{"compound": "AlF₆Rh", "space_group": "R3̄", "method": "r²SCAN", "band gap pressure coefficient [meV/GPa]": 51.4, "calculated ∂Eg/∂(ln V) [eV]": -2.64, "calculated volume deformation potential of the minimum direct band gap [eV]": -2.64, "bulk modulus under hydrostatic loading [GPa]": 51.3}
{"compound": "Rb₂Cr₂O₇ (rubidium dichromate)", "space_group": "C2/c", "method": "r²SCAN", "band gap pressure coefficient [meV/GPa]": -6.2, "calculated ∂Eg/∂(ln V) [eV]": 0.12, "calculated volume deformation potential of the minimum direct band gap [eV]": -0.06, "bulk modulus under hydrostatic loading [GPa]": 19.4}
{"compound": "PtGeSe", "space_group": "Pca21", "method": "r²SCAN", "band gap pressure coefficient [meV/GPa]": 27.1, "calculated ∂Eg/∂(ln V) [eV]": -3.62, "calculated volume deformation potential of the minimum direct band gap [eV]": -4.74, "bulk modulus under hydrostatic loading [GPa]": 134}
{"compound": "KCa₂(HPO₄)(H₂PO₄)₃·2H₂O", "space_group": "P1", "method": "r²SCAN", "band gap pressure coefficient [meV/GPa]": 151, "calculated ∂Eg/∂(ln V) [eV]": -6.64, "calculated volume deformation potential of the minimum direct band gap [eV]": -7.12, "bulk modulus under hydrostatic loading [GPa]": 43.8}
{"compound": "C₄H₇KO₆", "space_group": "Cc", "method": "r2SCAN+rVV10", "band gap pressure coefficient [meV/GPa]": 10.2, "calculated ∂Eg/∂(ln V) [eV]": -0.26, "calculated volume deformation potential of the minimum direct band gap [eV]": -0.33, "bulk modulus under hydrostatic loading [GPa]": 25.8}
{"compound": "OS₂Y₂", "space_group": "P2₁/c", "method": "r²SCAN", "band gap pressure coefficient [meV/GPa]": -14.6, "calculated ∂Eg/∂(ln V) [eV]": 1.39, "calculated volume deformation potential of the minimum direct band gap [eV]": 1.85, "bulk modulus under hydrostatic loading [GPa]": 95.2}
{"compound": "orthorhombic perovskite scandium aluminate", "expt.": "bulk modulus 218 GPa (isothermal equation of state from diffraction to 5.2 GPa)", "method": "r²SCAN", "band gap pressure coefficient [meV/GPa]": 7.5, "calculated ∂Eg/∂(ln V) [eV]": -1.69, "calculated volume deformation potential of the minimum direct band gap [eV]": -3.36, "bulk modulus under hydrostatic loading [GPa]": 226}
{"compound": "BO₅SiY", "space_group": "P3₁", "method": "r²SCAN", "band gap pressure coefficient [meV/GPa]": 26.0, "calculated ∂Eg/∂(ln V) [eV]": -4.41, "calculated volume deformation potential of the minimum direct band gap [eV]": -4.09, "bulk modulus under hydrostatic loading [GPa]": 170}
{"compound": "KNiIO₆ (potassium nickel(IV) periodate)", "space_group": "P312", "method": "r²SCAN", "band gap pressure coefficient [meV/GPa]": 16.6, "calculated ∂Eg/∂(ln V) [eV]": -0.83, "calculated volume deformation potential of the minimum direct band gap [eV]": -0.86, "bulk modulus under hydrostatic loading [GPa]": 50.2}
{"compound": "ordered MgHf₀.₅Ti₀.₅N₂", "space_group": "P2/m", "method": "r²SCAN", "band gap pressure coefficient [meV/GPa]": -5.2, "calculated ∂Eg/∂(ln V) [eV]": 1.06, "calculated volume deformation potential of the minimum direct band gap [eV]": 1.06, "bulk modulus under hydrostatic loading [GPa]": 204}
{"compound": "Al₂BaS₂Se₂", "space_group": "Cccm", "method": "r2SCAN+rVV10", "band gap pressure coefficient [meV/GPa]": -29.3, "calculated ∂Eg/∂(ln V) [eV]": 1.03, "calculated volume deformation potential of the minimum direct band gap [eV]": 1.03, "bulk modulus under hydrostatic loading [GPa]": 35.0}
{"compound": "Yb₂(C₃H₂O₆)₃·6H₂O", "space_group": "R32", "method": "r2SCAN+rVV10", "band gap pressure coefficient [meV/GPa]": 75.2, "calculated ∂Eg/∂(ln V) [eV]": -3.14, "calculated volume deformation potential of the minimum direct band gap [eV]": -3.13, "bulk modulus under hydrostatic loading [GPa]": 41.8}
{"compound": "MgZrSe2", "space_group": "P63/mmc", "method": "r²SCAN", "band gap pressure coefficient [meV/GPa]": 2.2, "calculated ∂Eg/∂(ln V) [eV]": -0.19, "calculated volume deformation potential of the minimum direct band gap [eV]": -1.82, "bulk modulus under hydrostatic loading [GPa]": 89.7}
{"compound": "Sr₃(BO₃)₂ (strontium orthoborate)", "space_group": "C2/m", "method": "r²SCAN", "band gap pressure coefficient [meV/GPa]": 27.1, "calculated ∂Eg/∂(ln V) [eV]": -2.35, "calculated volume deformation potential of the minimum direct band gap [eV]": -2.35, "bulk modulus under hydrostatic loading [GPa]": 86.7}
{"compound": "ordered Mg₀.₅Cd₀.₅Se", "space_group": "Pmc2₁", "method": "r2SCAN+rVV10", "band gap pressure coefficient [meV/GPa]": 63.4, "calculated ∂Eg/∂(ln V) [eV]": -3.30, "calculated volume deformation potential of the minimum direct band gap [eV]": -3.30, "bulk modulus under hydrostatic loading [GPa]": 52.1}
{"compound": "O₄RuSr", "space_group": "I4₁/amd", "method": "r²SCAN", "band gap pressure coefficient [meV/GPa]": -10.6, "calculated ∂Eg/∂(ln V) [eV]": 0.68, "calculated volume deformation potential of the minimum direct band gap [eV]": 0.07, "logarithmic volume derivative of the magnetic moment": 0.07, "bulk modulus under hydrostatic loading [GPa]": 63.9}
{"compound": "AlO₈TiW₂", "space_group": "P1̄", "method": "r2SCAN+U", "band gap pressure coefficient [meV/GPa]": -14.6, "calculated ∂Eg/∂(ln V) [eV]": 3.37, "calculated volume deformation potential of the minimum direct band gap [eV]": 2.18, "logarithmic volume derivative of the magnetic moment": 0.47, "bulk modulus under hydrostatic loading [GPa]": 231}
{"compound": "Mg2TaWO6", "space_group": "R3", "method": "r2SCAN+U", "band gap pressure coefficient [meV/GPa]": -10.1, "calculated ∂Eg/∂(ln V) [eV]": 1.88, "calculated volume deformation potential of the minimum direct band gap [eV]": 1.70, "logarithmic volume derivative of the magnetic moment": 0.15, "bulk modulus under hydrostatic loading [GPa]": 186}
{"compound": "Mg₂S₄Te", "space_group": "Fdd2", "method": "r²SCAN", "band gap pressure coefficient [meV/GPa]": 24.9, "calculated ∂Eg/∂(ln V) [eV]": -1.08, "bulk modulus under hydrostatic loading [GPa]": 43.5}
{"compound": "GeSe₃Ti", "space_group": "P1̄", "method": "r2SCAN+rVV10", "band gap pressure coefficient [meV/GPa]": -25.5, "calculated ∂Eg/∂(ln V) [eV]": 0.76, "calculated volume deformation potential of the minimum direct band gap [eV]": 0.36, "logarithmic volume derivative of the magnetic moment": 0.66, "bulk modulus under hydrostatic loading [GPa]": 29.8}
{"compound": "columbite magnesium niobate", "method": "r²SCAN", "band gap pressure coefficient [meV/GPa]": 7.6, "calculated ∂Eg/∂(ln V) [eV]": -1.13, "calculated volume deformation potential of the minimum direct band gap [eV]": -1.13, "bulk modulus under hydrostatic loading [GPa]": 149}
{"compound": "CoMgO₃", "space_group": "P1̄", "method": "r2SCAN+U", "band gap pressure coefficient [meV/GPa]": -3.2, "calculated ∂Eg/∂(ln V) [eV]": 0.59, "calculated volume deformation potential of the minimum direct band gap [eV]": 0.84, "logarithmic volume derivative of the magnetic moment": 0.87, "bulk modulus under hydrostatic loading [GPa]": 183}
{"compound": "F₆PdZn₂", "space_group": "P3̄1m", "method": "r²SCAN", "band gap pressure coefficient [meV/GPa]": 4.3, "calculated ∂Eg/∂(ln V) [eV]": -0.42, "calculated volume deformation potential of the minimum direct band gap [eV]": -0.44, "logarithmic volume derivative of the magnetic moment": -0.01, "bulk modulus under hydrostatic loading [GPa]": 96.1}
{"compound": "Fe5O4F8", "space_group": "Cmmm", "method": "r2SCAN+U", "band gap pressure coefficient [meV/GPa]": -6.1, "calculated ∂Eg/∂(ln V) [eV]": 0.65, "calculated volume deformation potential of the minimum direct band gap [eV]": 0.00, "logarithmic volume derivative of the magnetic moment": 0.11, "bulk modulus under hydrostatic loading [GPa]": 107}
{"compound": "GaK₂NaP₂", "space_group": "Ibam", "method": "r2SCAN+rVV10", "band gap pressure coefficient [meV/GPa]": 25.7, "calculated ∂Eg/∂(ln V) [eV]": -0.73, "bulk modulus under hydrostatic loading [GPa]": 28.4}
{"compound": "C14H18N4O12Zn", "space_group": "P-1", "method": "r2SCAN+rVV10", "band gap pressure coefficient [meV/GPa]": -60.9, "calculated ∂Eg/∂(ln V) [eV]": 1.06, "calculated volume deformation potential of the minimum direct band gap [eV]": 0.81, "bulk modulus under hydrostatic loading [GPa]": 17.5}
{"compound": "AlSe₄SrY", "space_group": "P2₁/m", "method": "r2SCAN+rVV10", "band gap pressure coefficient [meV/GPa]": -75.4, "calculated ∂Eg/∂(ln V) [eV]": 3.06, "calculated volume deformation potential of the minimum direct band gap [eV]": 1.35, "bulk modulus under hydrostatic loading [GPa]": 40.6}
{"compound": "Li₂Te₂O₅ (lithium ditellurite)", "space_group": "P2₁/c", "method": "r2SCAN+rVV10", "band gap pressure coefficient [meV/GPa]": -170, "calculated ∂Eg/∂(ln V) [eV]": 4.73, "calculated volume deformation potential of the minimum direct band gap [eV]": 4.80, "bulk modulus under hydrostatic loading [GPa]": 27.9}
{"compound": "ordered Ba₄.₅Ca₁.₅La₂Fe₄O₁₅", "space_group": "P1", "method": "r2SCAN+U", "band gap pressure coefficient [meV/GPa]": -15.4, "calculated ∂Eg/∂(ln V) [eV]": 1.52, "logarithmic volume derivative of the magnetic moment": 0.07, "bulk modulus under hydrostatic loading [GPa]": 98.5}
{"compound": "Eu₂Sn₂O₇ (europium stannate)", "space_group": "Fd3̄m", "method": "r²SCAN", "band gap pressure coefficient [meV/GPa]": 5.2, "calculated ∂Eg/∂(ln V) [eV]": -0.91, "calculated volume deformation potential of the minimum direct band gap [eV]": -0.91, "logarithmic volume derivative of the magnetic moment": 0.17, "bulk modulus under hydrostatic loading [GPa]": 175}
{"compound": "HfN₂Sr", "space_group": "P4/nmm", "method": "r²SCAN", "band gap pressure coefficient [meV/GPa]": -9.3, "calculated ∂Eg/∂(ln V) [eV]": 1.12, "calculated volume deformation potential of the minimum direct band gap [eV]": 1.12, "bulk modulus under hydrostatic loading [GPa]": 121}
{"compound": "SbOF", "space_group": "Pnma", "method": "r2SCAN+rVV10", "band gap pressure coefficient [meV/GPa]": -16.6, "calculated ∂Eg/∂(ln V) [eV]": 0.48, "calculated volume deformation potential of the minimum direct band gap [eV]": 0.48, "bulk modulus under hydrostatic loading [GPa]": 28.9}